First-principles data

| Crystal | Symmetry | System | Theory | Remark | Result | experiment |
|---|---|---|---|---|---|---|
| beta-TaNO | P21/c | - | WC | doubtful: it includes the strain energy of another functional's geometry | formation energy -2.24 eV/atom | - |
| Cs2CdGeSO3 | P1 | - | rSCAN | doubtful: it includes the strain energy of another functional's geometry | energy of mixing from Cs2CdGeO4 and Cs2CdGeS4 in the I-4 structure 6.951 meV/atom | - |
| SrCaAu2Ga2 | P-3m1 | - | HISS | - | density of states within about 0.2 eV of the Fermi level 0.400 states/eV per atom | - |
| InGa2AlP4 | P3m1 | neutral aluminum monovacancy, 32-atom cell, from the pure elements | r2SCAN meta-GGA | - | formation energy 4.94 eV | - |
| TaMoCo5Al | Amm2 | - | DFT (PBEsol) | - | volume 11.8 Å³/atom | - |
| NiWO4 | P2/c | - | vdW-DF-C09 | not the ground state | largest spin moment on one atom 1.523 μB | ordered moment 2.25 μB (single crystal, for Ni, single-crystal neutron diffraction) |
| LiZnCl3 | Cmc21 | two-dimensional (2D) nanosheet, 1 layer | vdW-DF3-opt2 | doubtful | hole mass (harmonic mean over directions) 1.214 m_e | - |
| La5Ir2Zn5(100) surface | C2/m | 11.5 Å film | DFT (PBEsol) | - | work function 2.71 eV | - |